{"compound": "orthorhombic Zr5Ge2Si2", "space_group": "No. 64", "method": "DFT-r2SCAN", "volume [Å^3/atom]": 19}
{"compound": "cubic ZrRuZn4", "space_group": "No. 216", "method": "DFT-r2SCAN", "volume [Å^3/atom]": 14}
{"compound": "triclinic LaCrRuO6", "space_group": "No. 2", "method": "r2SCAN+U", "volume [Å^3/atom]": 13}
{"compound": "YAu11In", "space_group": "C2/m", "method": "DFT-r2SCAN", "volume [Å^3/atom]": 19}
{"compound": "monoclinic Cs2Pa3O8", "space_group": "No. 12", "method": "DFT-r2SCAN", "volume [Å^3/atom]": 22}
{"compound": "orthorhombic Nb6AlSn", "space_group": "No. 38", "method": "DFT-r2SCAN", "volume [Å^3/atom]": 18}
{"compound": "orthorhombic Cr5O12", "space_group": "No. 60", "method": "r2SCAN+U", "volume [Å^3/atom]": 12}
{"compound": "orthorhombic C3H6KO7P", "space_group": "No. 19", "observed": "volume 11.18 Å³/atom (297 K, diffraction)", "method": "r2SCAN+rVV10", "volume [Å^3/atom]": 11}
{"compound": "trigonal Rb6O2Se", "space_group": "No. 157", "method": "r2SCAN+rVV10", "volume [Å^3/atom]": 30}
{"compound": "tetragonal Mn6RhPt", "space_group": "No. 123", "method": "DFT-r2SCAN", "volume [Å^3/atom]": 14}
{"compound": "rhombohedral BaCu3", "space_group": "No. 166", "method": "DFT-r2SCAN", "volume [Å^3/atom]": 21}
{"compound": "CaPt2As2", "space_group": "P4/nmm", "method": "DFT-r2SCAN", "volume [Å^3/atom]": 19}
{"compound": "monoclinic La2Co2In2C", "space_group": "No. 12", "method": "DFT-r2SCAN", "volume [Å^3/atom]": 21}
{"compound": "C7H6ClN3", "space_group": "P21/c", "method": "r2SCAN+rVV10", "volume [Å^3/atom]": 10}
{"compound": "monoclinic CsCeGeSe4", "space_group": "No. 4", "method": "r2SCAN+rVV10", "volume [Å^3/atom]": 32}
{"compound": "orthorhombic Ag2V3SbS6", "space_group": "No. 38", "method": "DFT-r2SCAN", "volume [Å^3/atom]": 18}
{"compound": "cubic Zr6Ru7Al16", "space_group": "No. 225", "method": "DFT-r2SCAN", "volume [Å^3/atom]": 16}
{"compound": "monoclinic K4Mn2O7", "space_group": "No. 12", "method": "r2SCAN+U", "volume [Å^3/atom]": 17}
{"compound": "tetragonal Pt2NiGa", "space_group": "No. 139", "method": "DFT-r2SCAN", "volume [Å^3/atom]": 14}
{"compound": "WMoCo2P4", "space_group": "P-6m2", "method": "DFT-r2SCAN", "volume [Å^3/atom]": 13}
{"compound": "monoclinic Ti8Ir2Ga", "space_group": "No. 12", "method": "DFT-r2SCAN", "volume [Å^3/atom]": 16}
{"compound": "monoclinic RaAcAgS3", "space_group": "No. 12", "method": "r2SCAN+rVV10", "volume [Å^3/atom]": 29}
{"compound": "TbCd2", "space_group": "P6/mmm", "observed": "volume 23.96 Å³/atom (diffraction)", "method": "DFT-r2SCAN", "volume [Å^3/atom]": 24}
{"compound": "Cs3Au2O4", "space_group": "C2", "method": "DFT-r2SCAN", "volume [Å^3/atom]": 24}
{"compound": "monoclinic KPrSiSe4", "space_group": "No. 4", "method": "r2SCAN+rVV10", "volume [Å^3/atom]": 28}
{"compound": "cubic ZnIn5S8", "space_group": "No. 216", "method": "DFT-r2SCAN", "volume [Å^3/atom]": 23}
{"compound": "orthorhombic Y3PdPt2InSn2", "space_group": "No. 38", "method": "DFT-r2SCAN", "volume [Å^3/atom]": 22}
{"compound": "MgNiPt2", "space_group": "Cmmm", "method": "DFT-r2SCAN", "volume [Å^3/atom]": 14}
{"compound": "tetragonal Sr2Ag3In4Ge", "space_group": "No. 115", "method": "DFT-r2SCAN", "volume [Å^3/atom]": 25}
{"compound": "Y2RuPd", "space_group": "Fm-3m", "method": "DFT-r2SCAN", "volume [Å^3/atom]": 20}
{"compound": "trigonal ordered Cs1.5Na0.5BeH4", "space_group": "No. 164", "method": "DFT-r2SCAN", "volume [Å^3/atom]": 17}
{"compound": "cubic LiNi4Cd", "space_group": "No. 216", "method": "DFT-r2SCAN", "volume [Å^3/atom]": 13}